Simulation summary

Q: What does r2SCAN, averaged at 300 K, over all directions give for trigonal neodymium oxyselenide (No. 164)?
A: The direction-averaged hole mass is 0.87 m0.

Task: estimate the DFT (r2SCAN) result for the (103) surface plane of tetragonal MoTaTi (No. 107).
Answer: surface formation energy 2.42 J/m2

Task: estimate the DFT (r2SCAN) result for orthorhombic RhNi₂ (No. 71).
Answer: volume per atom 11.8 A^3/atom

Q: What does r2SCAN+U give for orthorhombic VMgO₃ (No. 62)?
A: The volume per atom is 9.5 A^3/atom.
Experimentally, VMgO3 (Cmmm) has a volume of 13.88 Å³/atom (diffraction).

Q: What does r2SCAN+rVV10 give for trigonal NiTa₂Se₄ (No. 164)?
A: The calculated E_gap is 0.00 eV.

Q: What does r2SCAN+rVV10 give for cubic TiHf₃Sr₄O₁₂ (No. 229)?
A: The total magnetic moment per atom is 0.00 μ_B/atom.

Task: estimate the DFT (r2SCAN) result for orthorhombic GaFe₂YC (No. 63).
Answer: compression modulus 127 GPa

Task: estimate the DFT (r2SCAN) result for orthorhombic Y₂₀Si₁₁Bi (No. 38).
Answer: compression modulus 74 GPa

Task: estimate the DFT (r2SCAN) result for orthorhombic Sn₃Pd₅Sr (No. 62).
Answer: volume per atom 20.0 A^3/atom

Task: estimate the DFT (r2SCAN) result for bixbyite ytterbium oxide.
Answer: compression modulus 156 GPa
In experiments on it, the bulk modulus is 155 GPa (polycrystal, compiled measured moduli).

Task: estimate the r2SCAN+rVV10 result for tetragonal InSc (No. 123).
Answer: mass per unit volume 6.03 g/cc, energy relative to the most stable decomposition products -65 meV per atom, E_coh per atom 4.00 eV atom⁻¹ and total density of states (TDOS) at E_F 0.53 per eV per atom

Task: estimate the DFT (r2SCAN) result for rhombohedral Er₆CsCI₁₂ (No. 148).
Answer: G 12 GPa and Young's modulus of elasticity 29 GPa

Q: What does DFT (r2SCAN) give for the (20-1) surface plane of monoclinic BiBa₆P₃ (No. 11) (remark: perhaps lowered by a distortion)?
A: The surface formation energy is 0.48 J/m2.

Task: estimate the DFT (r2SCAN) result for Cu2MnTe2 (F-43m).
Answer: volume per atom 21.8 A^3/atom

Q: What does scattering in proportion to the density of states in r2SCAN with spin-orbit coupling give for InSb3Te6 (R-3m) (temperature: 300)?
A: The undoped Seebeck coefficient at room temperature (scattering rate proportional to the DOS) is -99 μV K⁻¹.

Task: estimate the the study of doping limits (r2SCAN+rVV10, against HSE06's band edges) result for BiSb3Te6 (R3m).
Answer: depth of the n-type pinning level below the bottom of the conduction band 0.21 eV and p-type doping limit above the VBM -0.20 eV

Task: estimate the DFT (r2SCAN) result for triclinic Gd₂B₄O₉ (No. 2).
Answer: G 87 GPa and Young's modulus of elasticity 221 GPa

Q: What does a fit to the RPA's screening (on r2SCAN's bands) give for AgCd2GaS4 (I-42m)?
A: The inverse screening length is 1.24 Å⁻¹.

Task: estimate the DFT (r2SCAN) result for cubic titanium disulfide.
Answer: mass per unit volume 3.15 g/cc, energy relative to the most stable decomposition products 17 meV per atom and E_coh per atom 5.01 eV atom⁻¹
In experiments on TiS2 (CdI2 type, P-3m1), the density is 3.242 g/cm³ (single crystal, measured density). In experiments on TiS2 (P-3m1), the cohesive energy is 4.94 eV per atom (heats of formation).

Task: estimate the DFT (PBEsol) result for Pt5Ge2 (C2/c).
Answer: mass per unit volume 16.77 g/cc, energy relative to the most stable decomposition products 22 meV per atom and total density of states (TDOS) at E_F 0.57 per eV per atom

Q: What does DFT (r2SCAN) give for tetragonal In₃AgSc₄ (No. 123)?
A: The volume per atom is 21.8 A^3/atom.

Q: What does B3LYP give for monoclinic Ta₁₆ZnBa₇O₄₈ (No. 8)?
A: The total magnetic moment per atom is 0.00 μ_B/atom.

Task: estimate the r2SCAN+rVV10 result for Cd8Zn23PdTe32 (P-42m).
Answer: E_form -0.49 eV atom⁻¹

Task: estimate the DFT (r2SCAN) result for the (110) surface of Pb3Bi(PO4)3 (Cc).
Answer: surface formation energy 0.58 J/m2

Q: What does DFT (r2SCAN) give for a neutral Cu vacancy in BiCu3S4 (Pmn21) (Cu-rich)?
A: The E_f is 0.71 eV.

Q: What does DFT (r2SCAN) give for brownmillerite dicalcium aluminate?
A: The G is 85 GPa and the Young's modulus of elasticity is 217 GPa.

Task: estimate the r2SCAN+rVV10 result for a neutral V_Ga center in tetragonal GaHg₂AgTe₄ (No. 121).
Answer: change in total supercell magnetisation on introducing a vacancy 0.00 Bohr magnetons

Q: What does r2SCANh give for HgZnO2 (R-3m)?
A: The volume per atom is 13.4 A^3/atom.

Task: estimate the r2SCAN+rVV10 result for rhombohedral Ga₂SbP (No. 160).
Answer: E_form -0.27 eV atom⁻¹

Task: estimate the the study of a defect (r2SCAN, against HSE06's band edges) result for interstitial Zn in X2-Sc2SiO5 (C2/c).
Answer: defect formation energy at mid-gap under the most favorable growth conditions 1.49 eV and interstitial formation energy at mid-gap (elemental reference) 1.49 eV

Q: What does r2SCAN+D4 give for Zn8WP8Se7S16 (Cm)?
A: The volume per atom is 21.1 A^3/atom.

Task: estimate the r2SCAN+rVV10 result for the (100) surface plane of cubic SnGd₃O (No. 221).
Answer: surface formation energy 1.09 J/m2